Li24 Nb7 O32 Tc1 [Cm, No. 8] was studied in r²SCAN (remark: the magnetic order is undecided), where its maximum local magnetic moment equals 0.98 Bohr magnetons, its μ0M equals 0.04 T and its energy of the lowest non-ferromagnetic order relative to the ferromagnetic state equals 0.0 meV per magnetic atom. Within r2SCAN+rVV10, Bi2 Mn1 Y6 [P-62m, No. 189] is found to have a maximum local magnetic moment of 3.90 Bohr magnetons, a μ0M of 0.06 T, a magnitude of the spin polarisation of the Fermi-level density of states of 26 % and an energy of the lowest non-ferromagnetic order relative to the ferromagnetic state of 119 meV per magnetic atom. Within r²SCAN, Gd1 Na1 O2 [I4_1/amd, No. 141] is found to have a maximum local magnetic moment of 6.86 Bohr magnetons, a μ0M of 0.00 T and an energy of the lowest non-ferromagnetic order relative to the ferromagnetic state of -6 meV per magnetic atom. Within r²SCAN, Mn9FeCo8Al18 [C2/m] (remark: the magnetic order is undecided) is found to have a maximum local magnetic moment of 2.92 Bohr magnetons, a μ0M of 0.57 T, a magnitude of the spin polarisation of the Fermi-level density of states of 11 % and an energy of the lowest non-ferromagnetic order relative to the ferromagnetic state of 28 meV per magnetic atom. Within r2SCAN+U, Fe1 Ga2 O12 P3 [C2, No. 5] is found to have a maximum local magnetic moment of 3.86 Bohr magnetons, a μ0M of 0.00 T and an energy of the lowest non-ferromagnetic order relative to the ferromagnetic state of -4 meV per magnetic atom. Within r2SCAN+rVV10, Sc2Zr3N4 [P-3m1] (remark: the magnetic order is undecided) is found to have a maximum local magnetic moment of 0.06 Bohr magnetons, a μ0M of 0.04 T and a magnitude of the spin polarisation of the Fermi-level density of states of 31 %. Within r²SCAN, Mn6Fe7 [R3m] is found to have a maximum local magnetic moment of 3.77 Bohr magnetons, a μ0M of 0.00 T and a magnitude of the spin polarisation of the Fermi-level density of states of 0.00 %. Within r²SCAN, Mg1 S2 Y4 [Cmcm, No. 63] (remark: the magnetic order is undecided) is found to have a maximum local magnetic moment of 0.05 Bohr magnetons, a μ0M of 0.03 T and a magnitude of the spin polarisation of the Fermi-level density of states of 0.00 %. Ge3 Si3 U2 [Pmmm, No. 47] was studied in r²SCAN, where its maximum local magnetic moment equals 1.39 Bohr magnetons, its μ0M equals 0.00 T, its magnitude of the spin polarisation of the Fermi-level density of states equals 0.00 % and its energy of the lowest non-ferromagnetic order relative to the ferromagnetic state equals -71 meV per magnetic atom. O9 Re2 V1 [Cmc2_1, No. 36] was studied in r2SCAN+rVV10, where its maximum local magnetic moment equals 0.62 Bohr magnetons, its μ0M equals 0.00 T and its energy of the lowest non-ferromagnetic order relative to the ferromagnetic state equals -12 meV per magnetic atom. Rb16MgFe15F48 [Fmmm] was studied in r2SCAN+U, where its maximum local magnetic moment equals 3.46 Bohr magnetons, its μ0M equals 0.04 T and its energy of the lowest non-ferromagnetic order relative to the ferromagnetic state equals -31 meV per magnetic atom. Within r²SCAN, La4 O18 Si5 Tc1 [P1, No. 1] is found to have a maximum local magnetic moment of 0.49 Bohr magnetons and a μ0M of 0.03 T. Within r²SCAN, Co1 Fe2 Pt5 [Pbam, No. 55] is found to have a maximum local magnetic moment of 3.47 Bohr magnetons, a μ0M of 1.10 T, a magnitude of the spin polarisation of the Fermi-level density of states of 16 % and an energy of the lowest non-ferromagnetic order relative to the ferromagnetic state of 12 meV per magnetic atom. Mn2 O8 Ti3 [C2/m, No. 12] was studied in r²SCAN, where its maximum local magnetic moment equals 4.14 Bohr magnetons, its μ0M equals 0.00 T and its energy of the lowest non-ferromagnetic order relative to the ferromagnetic state equals -6 meV per magnetic atom. Within r²SCAN, Al3 Ga1 U2 [R-3m, No. 166] is found to have a maximum local magnetic moment of 2.12 Bohr magnetons, a μ0M of 0.00 T, a magnitude of the spin polarisation of the Fermi-level density of states of 0.00 % and an energy of the lowest non-ferromagnetic order relative to the ferromagnetic state of -19 meV per magnetic atom. CoAs2O6 [P-31m] was studied in r2SCAN+U, where its maximum local magnetic moment equals 2.67 Bohr magnetons, its μ0M equals 0.00 T and its energy of the lowest non-ferromagnetic order relative to the ferromagnetic state equals -7 meV per magnetic atom. Measurements on it find an ordered moment of 2.66 μB (for Co, low-temperature neutron powder diffraction).